Simulation summary

compound  space group  system  method  remark  result  experimental value
orthorhombic Mg2AuIn intermetallic  Cmmm, #65  -  HSE06 hybrid DFT  -  density of states N(E) averaged over approximately E_F ± 0.2 eV 0.235 states/eV per atom; mean Fermi velocity ⟨v_F⟩ 13.13 10⁵ m/s  -
trigonal SrCdS2O8  P-3m1, #164  -  GGA-PBEsol  without LO-TO splitting  ω_max(Γ) 1171 1/cm  -
tetragonal Ti2AlRh intermetallic  P4/mmm, #123  -  RPA@r2SCAN  -  E_f -0.54 eV per atom  -
B1 InAs  -  [110] axis strained by -4.5%, remaining dimensions unchanged  optB88-vdW  doubtful  E(ε) − E(0) 16.37 meV per atom  -
orthorhombic Eu2Bi3 intermetallic  Immm, #71  -  PBEsol+SOC  -  total magnetic moment per atom 2.72 Bohr magnetons per atom  -
orthorhombic BaTe3 (barium telluride)  Cmcm, #63  -  PET-OMAD-S (machine-learned potential)  doubtful: it relaxed to a cell whose proportions differ from the given one's by over 8%  E_f -0.76 eV per atom  -
rhombohedral YAl2CNO  R-3m, #166  -  HSE06 hybrid DFT  -  theoretical minimum direct energy gap 1.962 eV  -
tetragonal VCuPd2 intermetallic  P4/mmm, #123  -  RPA@r2SCAN  doubtful: the cell and its end members may not have kept one structure  VCu3–VPd3 mixing energy (P4/mmm endmembers as reference) -108.7 meV per atom  -
KLaTi2O6  C2/m  -  DD-RSH-CAM  -  theoretical E_g 7.05 eV  -
tetragonal CuAl2AsSe2  I-4m2, #119  -  LDA+U  -  hole effective mass (harmonic mean over directions) 0.301 m_0; arithmetic mean of the Voigt and Reuss shear moduli 33.11 GPa; modulus of elasticity (Hill average) 86.68 GPa; elastic stiffness c11 131.5 GPa; elastic stiffness c12 35.63 GPa  -
hexagonal Ti3Ir2NiAl3 intermetallic  P-62m, #189  (0001) biaxial strain, ε_∥ = +4.5%, ε_⊥ = 0  WC  -  theoretical E_g 0.00 eV  -
tetragonal LiAg2SbS4  I-4, #82  -  GGA-PBEsol  -  theoretical minimum direct energy gap 0.608 eV  -
cubic Rb2CaZnF6 (rubidium calcium zinc fluoride)  Fm-3m, #225  -  HSE06+BSE  -  binding energy of the lowest Q = 0 exciton 2.562 eV; refractive index n at 589 nm with electron-hole interaction 1.517  -
Mg2SnGeP4  I-4  -  GGA-PBEsol  without LO-TO splitting  ω_max(Γ) 374 1/cm  -
guanajuatite (Bi2Se3)  -  -  PET-OMat-S+D3(BJ) (machine-learned potential)  -  V/N 27.3 Å³/atom  volume 28.11 Å³/atom (diffraction)
Mg2YIn5O2  I4/mmm  -  MACE-MPA-0 (machine-learned potential)  -  arithmetic mean of the Voigt and Reuss shear moduli 10.33 GPa; modulus of elasticity (Hill average) 28.06 GPa; ω_max(Γ) of the simulation cell 465.9 1/cm; Poisson's ratio (Hill) 0.358; aggregate compressional wave velocity V_P 2.898 km s⁻¹; transverse acoustic velocity v_T in polycrystalline form 1.362 km s⁻¹  -
MgHfZrIn  P2/m  -  r2SCAN meta-GGA  -  density of states N(E) averaged over approximately E_F ± 0.4 eV 0.762 states/eV per atom; ω_max(Γ) of the simulation cell 272.1 1/cm; MgZr2In–MgHf2In mixing energy (P4/mmm endmembers as reference) -3.146 meV per atom  -
rhombohedral AuInS2 (gold indium sulfide)  R-3m, #166  -  HSE06 hybrid DFT  -  theoretical E_g 1.84 eV  -
rhombohedral Th3P4 (thorium phosphide)  R-3m, #166  -  GGA-PBEsol  -  minimum optical phonon frequency ω_min at the Γ point (imaginary modes negative) 65.22 1/cm  -
rhombohedral Cd2Zn5Se7 (cadmium zinc selenide)  R3m, #160  -  GGA-PBEsol  doubtful  average electronic part of the relative permittivity 7.608; average lattice thermal conductivity at room temperature 5.313 W/(m·K); κ_L perpendicular to c at room temperature 5.871 W/(m·K); c-axis lattice thermal conductivity at room temperature 4.196 W/(m·K); Tr(κ_L)/3 at room temperature with zero isotopic mass variance 5.469 W/(m·K); n_avg (long-wavelength limit, mean over directions) 2.758  -
monoclinic Hf2SnSSe5  Cm, #8  [010] axis strained by +3%, remaining dimensions unchanged  vdW-DF2  -  theoretical E_g 0.00 eV  -
tetragonal CoGa2 intermetallic  P4/mmm, #123  -  rev-vdW-DF2  -  V/N 14.8 Å³/atom  -
TiMo3Ru4  P-6m2  -  HISS  -  density of states N(E) averaged over approximately E_F ± 0.2 eV 0.689 states/eV per atom  -
tetragonal Li2BeSnS4 (lithium beryllium tin sulfide)  I-4, #82  -  r2SCAN+SOC  -  theoretical E_g 3.04 eV  -